γ-Ge3N4 (Fd-3m, cubic), -2.4% biaxial strain in the (110) plane by DFT-PBEsol -> photon energy at which the absorption coefficient reaches 10 μm⁻¹ 4.044 eV, reflectance R at λ = 589 nm 21.24 %, optical constant n at 589 nm 2.710, 589 nm extinction coefficient 0.005, optical constant n at 193 nm 3.335, 193 nm extinction coefficient 1.204 [measured: unstrained Ge3N4 (Fd-3m): refractive index 2.4 (Brillouin scattering combined with laser ultrasonics)]